Simulation summary

Q: What does HSE06 hybrid DFT give for Zn2Cd6S3Se5 [Cm]?
A: The theoretical band gap is 1.71 eV.

Task: estimate the PBE+D3 result for a neutral S antisite on the Sn site (S_Sn) in a sheet of tin disulfide (36-atom simulation cell, Sn-rich chemical potentials) (remark: doubtful: it includes the strain energy of another functional's geometry).
Answer: defect formation energy 2.82 eV

Q: What does DFT (PBE) give for the silver(111) surface (d_slab = 4.7 Å)?
A: The work function is 4.60 eV.
When the (111) surface of Ag (Fm-3m) is measured, the work function is 4.46 eV (single crystal, (111) face).

Q: What does rigid-ion Morse (force field) give for magnesium titanate [C2/m] (remark: doubtful: it relaxed to a cell whose proportions differ from the given one's by over 8%; without LO-TO splitting)?
A: The top optical phonon is 816 cm-1.
Experiment gives MgTiO3 (R-3) a highest zone-centre phonon of 714 cm⁻¹ (powder, 293 K, Raman spectroscopy).